Simulation summary

When rhombohedral Sb2Te3 (R-3m) is calculated with HSEsol, the highest phonon at Γ with LO-TO splitting is 178 cm⁻¹.

When cubic perovskite CaTiO3 is calculated with PET-OMATPES (a learned potential that was trained on r²SCAN), at its own relaxed structure and not DFT's, the volume is 11.5 Å³ per atom. Experiment gives CaTiO3 (Pnma) a volume of 11.17 Å³/atom (298 K, diffraction).

We ran HSEsol on monoclinic BaTe4O9 (C2/c) and found that its calculated band gap is 4.29 eV.

When rock-salt YN (Fm-3m) is calculated with PBE, the lattice constant a is 4.906 Å. Experiment gives YN (Fm-3m) a = 4.877 Å (NaCl type, 296 K).